Computed values

Within GGA-PBE, Ti4CrMoN6 [C2/m] is found to have a net magnetization of 0.18 μ_B/atom.
AlCu3Ni2 [Pm, no. 6] ((001) biaxial strain, ε = +2.4%) was studied in GGA-PBE, where its cell volume per atom equals 12.4 Å3/atom.
Within GGA-PBE, KRbH2 [P4/mmm] is found to have a low-frequency dielectric constant of 15.2.
Within PBEsol0, HgTe [F-43m] is found to have a computed direct band gap of 0.499 eV. In experiments on HgTe (F-43m), the band gap is 0 eV (a semimetal, at an unstated temperature).
A sheet of WSeTe (+2% biaxial strain in its plane) was studied in MS2, where its total energy per atom referenced to zero strain equals 10.35 meV/atom and its mean normal membrane stress (tension positive) equals 2.464 N/m.
An atomically thin sheet of Ti2Cl3Br3 (under an in-plane biaxial strain of +1%) was studied in GGA-PBEsol, where its net magnetization equals 0.25 μ_B/atom.
Within r²SCAN, rock-salt yttrium nitride is found to have a Voigt–Reuss–Hill shear modulus of 128.4 GPa, a Young's modulus (Voigt–Reuss–Hill average) of 307.8 GPa, a single-crystal elastic constant C11 of 335.6 GPa, a single-crystal elastic constant C12 of 87.23 GPa and a single-crystal elastic constant C44 of 131.3 GPa.
Within GGA-PBEsol, MgCdGa2Al2O8 [Imm2] (+2% uniaxial strain along [100]) is found to have an electron effective mass m* of 0.28 m₀.
indium tantalate [Cmmm, no. 65] ((100) biaxial strain, ε = +1%) was studied in PET-MAD-S 1.6 (machine-learned potential), where its total energy per atom referenced to zero strain equals 3.454 meV/atom and its ⟨σ_∥⟩ (tension positive) equals 4.347 GPa.
4H-ZnSe [P63mc] was studied in SevenNet-l3i5 (machine-learned potential), where its cell volume per atom equals 23.7 Å3/atom. As measured, ZnSe (F-43m) has a volume of 22.55 Å³/atom (diffraction).
Ga2Ba [P4/nmm, no. 129] was studied in r²SCAN, where its single-crystal elastic constant C33 equals 32.36 GPa and its single-crystal elastic constant C44 equals 18.57 GPa.
Within MEAM (force field), Ni6FeMn [P4/mmm, no. 123] is found to have a Voigt–Reuss–Hill shear modulus of 78.85 GPa, a Young's modulus (Voigt–Reuss–Hill average) of 206.6 GPa, a single-crystal elastic constant C11 of 293.2 GPa, a single-crystal elastic constant C12 of 100.8 GPa, a single-crystal elastic constant C13 of 148.0 GPa and a single-crystal elastic constant C33 of 252.1 GPa.